Calculated properties

When monoclinic MgPb₂SnS₄ (P2/m) (-1.2% uniaxial strain along [100]) is calculated with SCAN, the calculated energy gap is 0.00 eV.
When tetragonal AgCuPS₄ (I-4) (-4.5% biaxial strain in the (001) plane) is calculated with PET-OMAD-S (machine-learned potential), the volume is 20.4 Å³ per atom.
When tetragonal MoAu₂Ag (P4/mmm) is calculated with PBEsol (remark: without LO-TO splitting), the highest optical phonon frequency at Γ is 199 cm-1.
When orthorhombic RuZn₃ (Pmmm) is calculated with PBEsol, the lowest q = 0 optical phonon frequency ν_opt (minus sign if imaginary) is 75.71 cm-1.
We ran r2SCAN on tetragonal EuAgSeF (P4/nmm) (+1% uniaxial strain along [110]) and found that its electronic density of states near the Fermi level (within about 0.2 eV) is 2.318 states/eV per atom, its degree of spin polarisation around EF is 99.29 %, its largest local spin magnetic moment μ_spin is 6.804 μB, its strain energy is 0.430 meV per atom and its tension-positive uniaxial stress is 0.688 GPa.
We ran LDA on cubic Mg₂FeH₆ (Fm-3m) (at 10 GPa) (remark: doubtful) and found that its harmonic average of the effective mass of holes over crystal directions is 7.045 m_0.
We ran PET-OMAD-S (machine-learned potential) on tetragonal OsGa₃ (P4₂/mnm) (at 6 GPa) and found that its volume is 16.9 Å³ per atom.
When tetragonal ScCu₅S (P4/mmm) is calculated with LDA, the calculated energy gap is 0.00 eV.
We ran r2SCAN on HgIn2Te2Se2 (P2) and found that its harmonic average of the effective mass of holes over crystal directions is 0.237 m_0, its ω_max(Γ) of the simulation cell is 201.3 cm-1 and its energy relative to the composition-weighted average of HgIn₂Se₄ and HgIn₂Te₄ in their P-42m forms is 7.176 meV per atom.
When half-Heusler TaFeSb (F-43m) (+1.6% biaxial strain in the (111) plane) is calculated with PET-OMat-S (machine-learned potential), the average κL at 300 K is 20.69 W m⁻¹ K⁻¹, the lattice thermal conductivity perpendicular to the c axis at 300 K is 20.49 W m⁻¹ K⁻¹, the lattice thermal conductivity κL along c at 300 K is 21.09 W m⁻¹ K⁻¹ and the orientation-averaged phonon thermal conductivity at 300 K for isotopically pure material is 20.83 W m⁻¹ K⁻¹. In the lab, unstrained TaFeSb (F-43m) shows a thermal conductivity of 8.8 W/(m K) (polycrystal, 295 K, laser flash).
When trigonal V₂SSeTe₂ (P3m1) is calculated with rVV10, the C13 is 16.60 GPa, the C33 is 47.30 GPa, the C44 is 10.87 GPa, the largest local spin magnetic moment μ_spin is 1.196 μB and the Hill-averaged Poisson ratio is 0.301.
When tetragonal Pb₅SSe₃Te (I4mm) is calculated with r²SCAN+SOC, the heat of formation is -0.52 eV/atom.